rhombohedral Li2TaNbO6 (R-3, No. 148) | HSE06@PBE | theoretical smallest direct gap: 5.006 eV
Cd2PI, two-dimensional (2D) nanosheet | HSE06 | theoretical smallest direct gap: 1.344 eV
cubic Sr2PbHfO6 (Fm-3m, No. 225) | HSE06 | theoretical smallest direct gap: 4.159 eV
monoclinic ordered In0.25Ga0.75Se (Cm, No. 8), -0.8% biaxial strain in the (100) plane | GLLB-SC | theoretical smallest direct gap: 1.665 eV
tetragonal ordered InP0.8As0.2 (I-4m2, No. 119), -1.5% biaxial strain in the (001) plane | r2SCAN | theoretical smallest direct gap: 0.835 eV
trigonal In3GaTeSe3 (P3m1, No. 156) | HSE06@PBE | theoretical smallest direct gap: 0.932 eV
wurtzite GaAs, -2.4% biaxial strain in the (0001) plane | PBE+D3(BJ) | theoretical smallest direct gap: 0.479 eV [experiment: unstrained GaAs (F-43m): band gap 1.43 eV (bulk)]
HfSn2S5Se, two-dimensional (2D) nanosheet | HSE06@PBE | theoretical smallest direct gap: 2.076 eV
cubic Rb2AgInF6 (Fm-3m, No. 225) | rSCAN | theoretical smallest direct gap: 2.208 eV
rock-salt SrTe (Fm-3m), -3.6% biaxial strain in the (111) plane | PBE | theoretical smallest direct gap: 2.147 eV [experiment: unstrained SrTe (Fm-3m): smallest direct gap 3.6 eV (optical spectroscopy)]
monoclinic In4GaAlP6 (Cm, No. 8), -1.5% uniaxial strain along [100] | rVV10 | theoretical smallest direct gap: 0.965 eV
BaSb2O6 (P-31m), -0.8% biaxial strain in the (0001) plane | PBE+D3(BJ) | theoretical smallest direct gap: 3.390 eV
anti-K2NiF4-type Ca4P2O | PBEsol | theoretical smallest direct gap: 1.378 eV
K2SrH2I2 (P4/mmm), at 4 GPa | r2SCAN+D3(BJ) | theoretical smallest direct gap: 3.334 eV
CuInP2Se6, two-dimensional (2D) nanosheet, -2% uniaxial strain along a shortest lattice vector | PBEsol (remark: doubtful: the cell may not be fully relaxed) | theoretical smallest direct gap: 0.588 eV
cubic LiI (Fm-3m, No. 225) | GW (G0W0 from PBE) | theoretical smallest direct gap: 5.937 eV [experiment: band gap 5.9 eV]